Simulation summary

CuFeRh2 in Fm-3m by r2SCAN => average volume per atom 13 A^3/atom
SbSeTa8 in P42/mmc by r2SCAN => average volume per atom 18 A^3/atom
SnSiSe4 in I-4 by r2SCAN+rVV10 => average volume per atom 28 A^3/atom
garnet-type Eu3Li3O12Te2 by r2SCAN => average volume per atom 12 A^3/atom
Ca2CuI2O2 in P4/mnc by r2SCAN+U+rVV10 => average volume per atom 22 A^3/atom
Ca7Ge9O24 in P1 by r2SCAN => average volume per atom 12 A^3/atom
ordered RuTe0.5S1.5 in R3 by r2SCAN+rVV10 => average volume per atom 17 A^3/atom
Ge11O48OsSn12 in Cmmm by B3LYP => average volume per atom 11 A^3/atom
B2CaO6Sr2 in C2/m by HSE06 => average volume per atom 13 A^3/atom
K4O4STe in Pmc21 by HSE06 => average volume per atom 23 A^3/atom
HfO4Rb2Sr in P2/c by r2SCAN+rVV10 => average volume per atom 17 A^3/atom
MgSe in P63/mmc by HSE06+D3 => average volume per atom 23 A^3/atom
Cs2Na3Sc15In12Te32 in R-3m by r2SCAN+rVV10 => average volume per atom 31 A^3/atom
Er2O2Se in P-3m1 by r2SCAN => average volume per atom 17 A^3/atom [experimental value: volume = 16.79 Å³/atom (diffraction)]
LaRu2B2 in Fddd by r2SCAN+rVV10 => average volume per atom 15 A^3/atom
dolomite CaMg(CO3)2 in R-3 by r2SCAN+U => average volume per atom 11 A^3/atom [experimental value: volume = 10.67 Å³/atom (297 K, diffraction)]